Calculated properties

| Compound | Space group | Case | Functional | Remark | Result | experiment |
|---|---|---|---|---|---|---|
| Fe₂PAsSe₆ | Cm, monoclinic | - | rev-vdW-DF2 | doubtful | cell length c 6.473 Å | - |
| Zr₂IrAuSn₂ | R3m, rhombohedral | substitutional Ru on the Ir site, on 1 of 4 sublattice sites | DFT (PBEsol) | doubtful | cell length c 22.05 Å | - |
| BaCdAsF | P4/nmm, tetragonal | - | DFT (r2SCAN) | doubtful | cell length c 9.576 Å | c = 9.547 Å (powder) |
| potassium metaantimonate (KSbO₃) | R-3, rhombohedral | substitutional Pb on the K site, on 1 of 8 sublattice sites | DFT (r2SCAN) | doubtful | cell length c 18.26 Å | - |
| Ba3Ac | P63/mmc | La substituting for Ba, 1 in 18 | DFT (r2SCAN) | - | cell length c 6.949 Å; mean dopant–neighbour distance over the 12 closest atoms 4.192 Å; volume change per atom -2.320 % | - |
| W4Se3Te5 | Pm | Sb substituting for Te (site 4 of 5), 20% Sb | PBE+D3(BJ) | doubtful | cell length c 13.25 Å | - |
| CsKGeF6 | P3m1 | - | DFT (PBEsol) | doubtful | cell length c 5.224 Å; average distance between Cs and its 12 nearest neighbours 3.137 Å | - |
| In₂GeCl₃I₃ | R3m, rhombohedral | - | DFT (PBE) | doubtful | cell length c 18.43 Å | - |
| HfZrO4 | P-4m2 | F substituting for O (next to 2 Hf), 25% F | DFT (PBE) | - | cell length c 5.816 Å; mean dopant–neighbour distance over the 2 closest atoms 2.217 Å; volume change per atom 9.163 % | - |
| GeBi4Te7 | P-3m1 | I substituting for Te (site 2 of 4), 1 in 21 | rev-vdW-DF2 | doubtful | cell length c 23.83 Å; volume change per atom 1.161 % | - |
| rhombohedral BiFeO3 | R3c | Pb substituting for Bi, 1 in 6 | DFT (PBEsol) | doubtful | cell length c 13.56 Å | - |
| PbSiGe₂ | R3m, rhombohedral | substitutional Bi on the Pb site, on 1 of 7 sublattice sites | DFT (PBEsol) | doubtful | cell length c 20.86 Å | - |
| In₂PAs | R3m, rhombohedral | substitutional Pb on the In site (next to 1 As and 3 P), on 1 of 14 sublattice sites | DFT (PBE) | doubtful | cell length c 21.15 Å; volume change per atom 1.537 % | - |
| Cd2PCl | R3m | Se substituting for Cl, under +2.4% of biaxial strain in the (0001) plane (on the ordered crystal's own axes), 1 in 7 | DFT (PBEsol) | doubtful | cell length c 20.30 Å; volume change per atom 1.040 % | - |
| AlBN₂ | P-6m2, hexagonal | - | rVV10 | doubtful | cell length c 6.590 Å | - |
| CdCu2 | I41/amd | - | DFT (r2SCAN) | doubtful | cell length c 6.992 Å | - |
| GeTiO3 | R-3 | - | r2SCAN+rVV10 | doubtful | cell length c 19.39 Å; average nearest-neighbour interatomic distance 1.907 Å | - |
| Ge₂As₂Te₅ | P-3m1, trigonal | substitutional Bi on the Te site (next to 6 Ge), 20% Bi-doped | rev-vdW-DF2 | doubtful | cell length c 16.71 Å | - |
| In₂AlAs₂Sb | Imm2, orthorhombic | substitutional Pb on the In site (next to 4 As), on 1 of 10 sublattice sites | DFT (PBEsol) | doubtful | cell length c 18.42 Å | - |
| Tl2PdCl4 | P4/mmm | Cd substituting for Tl, 1 in 8 | DFT (PBE) | - | cell length c 4.291 Å; mean dopant–neighbour distance over the 8 closest atoms 2.974 Å; volume change per atom -2.731 % | - |
| TlSbO₂ | P4mm, tetragonal | -2.25% biaxial strain in the (001) plane, indexed on the ordered cell | rev-vdW-DF2 | doubtful | cell length c 5.395 Å | - |
| Cs | P63/mmc | Ba substituting for Cs, 1 in 36 | DFT (PBE) | doubtful | cell length c 8.738 Å | - |
| GaAlSb₂ | P3m1, trigonal | substitutional Sn on the Al site (site 1 of 3), on 1 of 12 sublattice sites | DFT (PBEsol) | doubtful | cell length c 21.26 Å | - |
| InGa₃Se₄ | P3m1, trigonal | substitutional Sn on the In site, on 1 of 4 sublattice sites | r2SCAN+D3(BJ) | doubtful | cell length c 16.28 Å; volume change per atom 0.731 % | - |